{"formula": "YCuTeS", "sg": "P2_1/c", "xc": "r2SCAN meta-GGA", "bulk modulus −V(∂P/∂V) [GPa]": 61.5}
{"formula": "Ni2Cu7", "sg": "P-31m", "xc": "r2SCAN meta-GGA", "bulk modulus −V(∂P/∂V) [GPa]": 176}
{"formula": "C4H6CdO6", "sg": "P-1", "xc": "r2SCAN+rVV10", "bulk modulus −V(∂P/∂V) [GPa]": 19.5}
{"formula": "CaMnNiAs2", "sg": "I-4m2", "xc": "r2SCAN meta-GGA", "bulk modulus −V(∂P/∂V) [GPa]": 50.0}
{"formula": "SnS2 (tin sulfide)", "sg": "P6_3/mmc", "xc": "r2SCAN+rVV10", "bulk modulus −V(∂P/∂V) [GPa]": 18.4, "measured": "SnS2 (berndtite, P-3m1): bulk modulus = 29 GPa (single crystal, linear P-V fit to 5 GPa, static compression)"}
{"formula": "hexagonal Laves phase NbCr2", "xc": "r2SCAN meta-GGA", "bulk modulus −V(∂P/∂V) [GPa]": 219, "measured": "NbCr2 (Fd-3m): bulk modulus = 229.4 GPa (experiment quoted from Chu et al. 1995)"}
{"formula": "argyrodite Cu8SiS6", "xc": "r2SCAN meta-GGA", "bulk modulus −V(∂P/∂V) [GPa]": 80.1}
{"formula": "lisiguangite (BiCuPtS3)", "xc": "r2SCAN meta-GGA", "bulk modulus −V(∂P/∂V) [GPa]": 70.1}